Simulation summary

Within DFT (LDA), CdZnSe2 (R3m) (remark: doubtful: it includes the strain energy of another functional's geometry) is found to have an E_f of -0.56 eV/atom.

BaPbSn2O6 (Fm-3m) was studied in DFT-PBE, where its E_f equals -1.75 eV/atom.

NbWHfTiO8 (Pm) was studied in r2SCAN+rVV10 (remark: doubtful: it includes the strain energy of another functional's geometry), where its E_f equals -2.95 eV/atom.

Al4GeO8 (C2/m) was studied in vdW-DF-cx (remark: doubtful: it includes the strain energy of another functional's geometry), where its E_f equals -2.81 eV/atom.

GaB3Sb4 (P-43m) was studied in MACE-MPA-0 (machine-learned potential), where its E_f equals 0.33 eV/atom.

InBP2 (R3m) was studied in DFT (LDA) (remark: doubtful: it includes the strain energy of another functional's geometry), where its E_f equals 0.13 eV/atom.

Ga3AsP2O12 (C2) was studied in DFT-PBEsol, where its E_f equals -1.96 eV/atom.

Within RPBE, WMo (Cmmm) (remark: doubtful: it includes the strain energy of another functional's geometry) is found to have an E_f of 0.02 eV/atom.

ilmenite-type LiNbO3 was studied in SevenNet-0+D3(BJ) (machine-learned potential), where its E_f equals -2.51 eV/atom. Experiment gives LiNbO3 (hexagonal, R3c) a formation enthalpy of -1365.2 kJ/mol, or -2.8299 eV/atom (298 K).

ZrMoW2Te8 (Pm) was studied in rVV10, where its E_f equals -0.17 eV/atom.

Pb2Si3Ge5 (C2) was studied in PET-OMat-S (machine-learned potential), where its E_f equals 0.16 eV/atom.

Within PBE+D3(BJ), an atomically thin sheet of In3GaSe4 (P2_1/m) (1 layer) is found to have an E_f of -0.42 eV/atom.

YScAlN3 (P3m1) was studied in PET-OMat-S (machine-learned potential), where its E_f equals -1.52 eV/atom.

Mg4AlInB12 (Immm) was studied in DFT (LDA) (remark: doubtful: it includes the strain energy of another functional's geometry), where its E_f equals -0.04 eV/atom.

An atomically thin sheet of SrZrTe6 (Amm2) (1 layer) was studied in DFT (LDA) (remark: doubtful: it includes the strain energy of another functional's geometry), where its E_f equals -0.68 eV/atom.

Within DFT-PBEsol, wurtzite GaP is found to have an E_f of -0.40 eV/atom. When GaP (F-43m) is measured, the formation enthalpy is -103.2 kJ/mol (298 K, tin solution calorimetry).

Within DFT-PBE, Ta3Nb3AsP5 (Cm) (remark: doubtful: it includes the strain energy of another functional's geometry) is found to have an E_f of -0.92 eV/atom.

In3Ga2P4As (R3m) was studied in PET-OMat-S (machine-learned potential), where its E_f equals -0.27 eV/atom.

Within DFT-PBE, PtNi2 (Immm) (remark: doubtful: it includes the strain energy of another functional's geometry) is found to have an E_f of -0.06 eV/atom.

Within MACE-MPA-0 (machine-learned potential), Y4Sc2AlInN8 (P1) is found to have an E_f of -1.38 eV/atom.

Within TPSS, VAlBi (P3112) (remark: doubtful: it includes the strain energy of another functional's geometry) is found to have an E_f of 0.20 eV/atom.

Within SevenNet-l3i5 (machine-learned potential), In3Ga2AlP6 (C2) is found to have an E_f of -0.36 eV/atom.

An atomically thin sheet of NiBr2 (R-3m) (1 layer) was studied in DFT (LDA) (remark: doubtful: it includes the strain energy of another functional's geometry), where its E_f equals -0.54 eV/atom.

NiPtSi (P-62m) was studied in AM05 (remark: doubtful: it relaxed to a cell whose proportions differ from the given one's by over 8%), where its E_f equals -0.63 eV/atom.